Simulation summary

| formula | space group | system | functional | remark | volume [Å³ per atom] | experiment |
|---|---|---|---|---|---|---|
| trigonal MgZn$_{5}$O$_{6}$ | #157 | - | rigid-ion Morse (force field) | - | 11.7 | - |
| BaCaHf2O6 | Amm2 | - | MACE-MPA-0 (machine-learned potential) | - | 14.4 | - |
| monoclinic Sn$_{2}$GeSiO$_{8}$ | #10 | +2.25% biaxial strain in the (001) plane | PET-MAD-S 1.6 (machine-learned potential) | - | 10.5 | - |
| trigonal ScAlN$_{2}$ | #156 | - | DFT-PBE | - | 12.6 | - |
| monoclinic W$_{3}$Ge$_{2}$Si$_{4}$ | #12 | - | SevenNet-0 (machine-learned potential) | - | 14.3 | - |
| monoclinic FeGeSiO$_{6}$ | #3 | - | DFT (LDA) | - | 15.9 | - |
| orthorhombic Hf$_{3}$Ti$_{5}$Si$_{8}$ | #25 | at 5 GPa | SevenNet-0 (machine-learned potential) | doubtful: it relaxed to a cell whose proportions differ from the given one's by over 8% | 15.1 | - |
| 1T-HfSe2 | P-3m1 | at 4 GPa | PET-OMAD-S+D3(BJ) (machine-learned potential) | - | 20.9 | - |
| orthorhombic ScGeSbTe$_{4}$ | #67 | +0.8% biaxial strain in the (001) plane | DFT (LDA) | - | 29.4 | - |
| tetragonal TaNb$_{2}$P$_{3}$ | #139 | at 4 GPa | CHGNet 0.3.0 (machine-learned potential) | - | 15.8 | - |
| rutile-type silica | - | - | DFT-PBEsol | - | 8.0 | volume = 7.75 Å³/atom (diffraction) |
| zinc-blende BP | F-43m | - | DFT-PBE | - | 11.8 | volume = 11.68 Å³/atom (diffraction) |
| orthorhombic KAlZr$_{2}$O$_{6}$ | #38 | started as Amm2 | DFT (r2SCAN) | - | 18.0 | - |
| tetragonal SrSnO3 | I4/mcm | - | rigid-ion Morse (force field) | - | 13.4 | SrSnO3 (Pnma): volume = 13.07 Å³/atom (diffraction) |
| tetragonal Sn$_{3}$S$_{2}$Se | #139 | - | DFT-PBEsol | - | 24.5 | - |
| tetragonal CaCoNiBi$_{2}$ | #119 | - | DFT-PBEsol | - | 21.9 | - |